DFT results

Within MACE-MPA-0 (machine-learned potential), Pt₂PdNiSi₄ in Pm is found to have a volume of 14.3 Å³ per atom.
Within DFT-PBEsol, NbTi₃O₈ in P2/m (-0.5% biaxial strain in the (010) plane) is found to have a volume of 10.6 Å³ per atom.
Within PBE+D3(BJ), anti-K2NiF4-type Ca₄Sb₂O (-0.8% biaxial strain in the (001) plane) is found to have a volume of 24.7 Å³ per atom. Experiment gives unstrained Ca4Sb2O (I4/mmm) a volume of 25.53 Å³/atom (diffraction).
Within PET-OMAD-S+D3(BJ) (machine-learned potential), 2H delafossite AgInO₂ (-3% biaxial strain in the (0001) plane) is found to have a volume of 13.7 Å³ per atom. Experimentally, unstrained AgInO2 (R-3m) has a volume of 14.63 Å³/atom (diffraction).
RuCo₂NiSi₈ in C2/m was studied in SevenNet-0 (machine-learned potential), where its volume equals 13.6 Å³ per atom.
BaCa2Sb2 in Cmc21 was studied in PET-OMat-S (machine-learned potential), where its volume equals 37.1 Å³ per atom.
Within DFT-PBEsol, Al₃PAsSb in Cm is found to have a volume of 24.0 Å³ per atom.
IrMn in P4/mmm (+2.4% biaxial strain in the (001) plane) was studied in DFT-PBEsol, where its volume equals 13.0 Å³ per atom. Experiment gives unstrained IrMn (P4/mmm) a volume of 13.53 Å³/atom (diffraction).